DFT results

tetragonal Sr2CaAsN [P4/mmm, no. 123] was studied in r2SCAN+rVV10, where its volume per atom equals 24 A^3/atom.
Within DFT-r2SCAN, orthorhombic Sc-Cu-Au compound Sc6Cu2Au [Immm, no. 71] is found to have a volume per atom of 20 A^3/atom.
Within r2SCAN+rVV10, C18H16S2 [P-1] is found to have a volume per atom of 9 A^3/atom. Experiment gives it a volume of 9.55 Å³/atom (100 K, diffraction).
Within DFT-r2SCAN, T′-Eu2CuO4 is found to have a volume per atom of 13 A^3/atom.
orthorhombic Ca-Cu-In compound CaCuIn2 [Cmcm, no. 63] was studied in DFT-r2SCAN, where its volume per atom equals 22 A^3/atom. Experimentally, CaCuIn2 (Cmcm) has a volume of 22.09 Å³/atom (diffraction).
hexagonal samarium platinum arsenide (SmPtAs) [P6_3/mmc, no. 194] was studied in DFT-r2SCAN, where its volume per atom equals 21 A^3/atom.
SrLa2P [R3m] was studied in r2SCAN+rVV10, where its volume per atom equals 39 A^3/atom.
Within r2SCAN+rVV10, K2SnBr4 [P21212] is found to have a volume per atom of 35 A^3/atom.
Within DFT-r2SCAN, Cu6ZrWS8 [F-43m] is found to have a volume per atom of 21 A^3/atom.
Within DFT-r2SCAN, triclinic Pt-Cu-Ga compound Pt4Cu2Ga [P1, no. 1] is found to have a volume per atom of 14 A^3/atom.
Within r2SCAN+rVV10, orthorhombic cerium ytterbium copper telluride (CeYbCuTe3) [Cmcm, no. 63] is found to have a volume per atom of 29 A^3/atom.
monoclinic thallium chromium tin selenide (Tl2Cr2SnSe6) [C2/m, no. 12] was studied in r2SCAN+rVV10, where its volume per atom equals 26 A^3/atom.